{"formula": "CuAl2O2S2", "sg": "Imma, No. 74", "case": "Cl_S, 1 out of 8", "xc": "DFT-PBEsol", "density of states within about 0.4 eV of the Fermi level [states/eV per atom]": 0.259}
{"formula": "Fe2OSe", "sg": "Cmmm, No. 65", "case": "Cl_O, 1 out of 8", "xc": "DFT-PBEsol", "density of states within about 0.4 eV of the Fermi level [states/eV per atom]": 0.962, "spin polarisation near the Fermi level [%]": 0.98, "net spin moment of the cell [μB]": 1.591, "largest spin moment on one atom [μB]": 2.737}
{"formula": "NbTi3O8", "sg": "Cmmm, No. 65", "case": "neutral Va_Ti (site 1 of 2), 24-atom supercell", "xc": "DFT-PBEsol", "density of states within about 0.4 eV of the Fermi level [states/eV per atom]": 0.480}
{"formula": "Li2AuGe", "sg": "F-43m, No. 216", "case": "neutral Va_Li (next to 4 Ge and 4 Li), 32-atom supercell", "xc": "LAK", "density of states within about 0.4 eV of the Fermi level [states/eV per atom]": 0.253}
{"formula": "α-tantalum", "xc": "DFT-r2SCAN", "density of states within about 0.4 eV of the Fermi level [states/eV per atom]": 1.241}
{"formula": "Ta2Se", "sg": "P4/nmm, No. 129", "case": "Te_Se, 1 out of 8", "xc": "r2SCAN+D3(BJ)", "density of states within about 0.4 eV of the Fermi level [states/eV per atom]": 0.519}
{"formula": "breithauptite (nickel antimonide)", "sg": "P63/mmc, No. 194", "xc": "DFT-r2SCAN", "density of states within about 0.4 eV of the Fermi level [states/eV per atom]": 0.506}
{"formula": "Ta2NbAlCN3", "sg": "Pmm2, No. 25", "xc": "DFT-PBE", "density of states within about 0.4 eV of the Fermi level [states/eV per atom]": 0.297}
{"formula": "MnGa4", "sg": "R-3m, No. 166", "expt.": "MnGa4 (cubic PtHg4 type, Im-3m): ordered moment 0.8 μB (for Mn, 1.5 K, neutron powder diffraction)", "xc": "DFT-PBE", "density of states within about 0.4 eV of the Fermi level [states/eV per atom]": 0.348, "largest spin moment on one atom [μB]": 1.260}
{"formula": "WMoAgAl5", "sg": "P4/mmm, No. 123", "xc": "DFT-r2SCAN", "remark": "doubtful: the average over energy may be far from the value at the Fermi level itself, and can even change the other way", "density of states within about 0.4 eV of the Fermi level [states/eV per atom]": 0.173}
{"formula": "K2Mg5Sn3", "sg": "I4/mmm, No. 139", "case": "Au_Mg (14-fold site), with 20% gold", "xc": "DFT-PBE", "density of states within about 0.4 eV of the Fermi level [states/eV per atom]": 0.401}
{"formula": "CuAl3", "sg": "C2/m", "case": "Si substituting for Al (next to 8 Al and 4 Cu), 1 in 27", "xc": "DFT-r2SCAN", "density of states within about 0.4 eV of the Fermi level [states/eV per atom]": 0.318}
{"formula": "V2AlO4", "sg": "I41/amd, No. 141", "case": "neutral Al_V, 28-atom supercell", "xc": "DFT-r2SCAN", "remark": "doubtful", "density of states within about 0.4 eV of the Fermi level [states/eV per atom]": 0.198, "spin polarisation near the Fermi level [%]": -32.76}
{"formula": "AgCuAs2S2", "sg": "Pmn21, No. 31", "xc": "DFT-PBEsol", "density of states within about 0.4 eV of the Fermi level [states/eV per atom]": 0.084}
{"formula": "ThCu2", "sg": "P6/mmm, No. 191", "case": "Co_Cu, with 16.7% cobalt", "xc": "PBEsol+SOC", "density of states within about 0.4 eV of the Fermi level [states/eV per atom]": 0.786}
{"formula": "TiHfCN", "sg": "R-3m, No. 166", "case": "B_C, with 12.5% boron", "xc": "optB88-vdW", "density of states within about 0.4 eV of the Fermi level [states/eV per atom]": 0.316}